DFT results

Li$_{2}$MgCl$_{2}$Br$_{2}$ [Cmmm] was studied in SevenNet-0+D3(BJ) (machine-learned potential), where its average volume per atom equals 20.3 Å³ per atom. Within CHGNet 0.3.0 (machine-learned potential), Mg$_{5}$PdIn$_{2}$ [I4/mmm] (biaxial ε$_{∥}$ = -0.5%, (001) plane) is found to have an average volume per atom of 20.4 Å³ per atom. Within PET-OMat-S (machine-learned potential), Mo2CoPtAl8 [R3] is found to have an average volume per atom of 14.9 Å³ per atom. Al4NP2Sb [P3m1] was studied in r2SCAN, where its average volume per atom equals 19.7 Å³ per atom. Within PBEsol, PrAg₇O₁₂ [#204] (uniaxial strain ∥ [110]: +1.5%) is found to have an average volume per atom of 12.0 Å³ per atom. Within PBEsol, Hf$_{3}$Zr$_{3}$CoSb$_{2}$ [P$\bar{6}$2m] is found to have an average volume per atom of 20.3 Å³ per atom. Within PET-OMat-S (machine-learned potential), Lu$_{3}$PBi$_{2}$ [P$\bar{3}$m1] (biaxial ε$_{∥}$ = -1.5%, (0001) plane) is found to have an average volume per atom of 26.3 Å³ per atom. MgPt4Zn3 [I4/mmm] (+1.2% biaxial strain in the (100) plane) was studied in SOGGA, where its average volume per atom equals 14.3 Å³ per atom. Within HSE06, HfV$_{2}$C$_{2}$ [Immm] is found to have an average volume per atom of 11.9 Å³ per atom. Hf3Ru3GeSi2 [P-62m] was studied in SevenNet-0 (machine-learned potential), where its average volume per atom equals 16.1 Å³ per atom. HfMo$_{2}$CrN$_{4}$ [P$\bar{6}$m2] (ordered P$\bar{6}$m2 structure with 14% unlike-atom pairs) was studied in SevenNet-0 (machine-learned potential), where its average volume per atom equals 10.3 Å³ per atom. Mg$_{2}$YSbO$_{6}$ [R3] was studied in SevenNet-l3i5 (machine-learned potential), where its average volume per atom equals 12.1 Å³ per atom. Ti$_{2}$S$_{3}$Te [P3m1] (at 4 GPa) was studied in LDA+SOC, where its average volume per atom equals 17.9 Å³ per atom. Within r2SCAN, Rb$_{3}$K$_{2}$LiP$_{2}$ [R$\bar{3}$m] is found to have an average volume per atom of 32.1 Å³ per atom. NbSn$_{3}$Se$_{7}$Te [P3m1] was studied in r2SCAN+D3(BJ), where its average volume per atom equals 25.0 Å³ per atom. Within PBEsol, Zr$_{4}$ZnCdC [P$\bar{1}$] is found to have an average volume per atom of 18.5 Å³ per atom. Within PET-OMAD-S (machine-learned potential), CaCu$_{4}$In [F$\bar{4}$3m] (at 4 GPa) is found to have an average volume per atom of 14.6 Å³ per atom. KAsTi$_{2}$O$_{6}$ [Amm2] (at 6 GPa) was studied in PBEsol, where its average volume per atom equals 11.5 Å³ per atom. YWN$_{3}$ [C2/c] was studied in HSE06, where its average volume per atom equals 15.2 Å³ per atom. Within SevenNet-0 (machine-learned potential), Ag$_{5}$Al$_{4}$ [P$\bar{1}$] (-0.75% uniaxial deformation along [001]) is found to have an average volume per atom of 17.0 Å³ per atom. Sc$_{4}$IrCu$_{2}$Zn [R$\bar{3}$m] was studied in BEEF-vdW, where its average volume per atom equals 17.7 Å³ per atom. Sc6Co3AsP2 [C2] was studied in PET-MAD-S 1.6 (machine-learned potential), where its average volume per atom equals 16.7 Å³ per atom. Within WC, SrBiO$_{3}$ [C2/m] is found to have an average volume per atom of 15.5 Å³ per atom. In the lab, SrBiO3 (P21/c) shows a volume of 15.38 Å³/atom (diffraction). Within PET-OMat-S (machine-learned potential), Cr$_{3}$NbV$_{2}$N$_{6}$ [P3m1] is found to have an average volume per atom of 9.1 Å³ per atom.